First-principles data

## Ir3Cu2 [R-3m]
DFT-r2SCAN results
compression modulus: 278 GPa

## BiGeTe3 [P-31m]
r2SCAN+rVV10 results
compression modulus: 24 GPa

## CuGaTe2 [P3m1]
r2SCAN+rVV10 results
compression modulus: 54 GPa
measured: CuGaTe2 (I-42d): bulk modulus 51.5 GPa (from speeds of sound)

## CaVF5 [P21/c]
r2SCAN+U results
compression modulus: 56 GPa

## Ca2La2Rh [P4/mmm]
DFT-r2SCAN results
compression modulus: 35 GPa

## CuAlTiS4 [Imma]
DFT-r2SCAN results
compression modulus: 97 GPa

## C8H5BrO4 [P-1]
r2SCAN+rVV10 results
compression modulus: 19 GPa

## CoMoTeO6 [P21212]
r2SCAN+U+rVV10 results
compression modulus: 71 GPa

## Pd3Cu [I4/mmm]
DFT-r2SCAN results
compression modulus: 178 GPa

## NiSn(SO4)2 [C2/m]
r2SCAN+U results
compression modulus: 64 GPa

## TiRhIr6 [Fm-3m]
DFT-r2SCAN results
compression modulus: 336 GPa

## Mg2Pd4CuSb [R-3m]
DFT-r2SCAN results
compression modulus: 126 GPa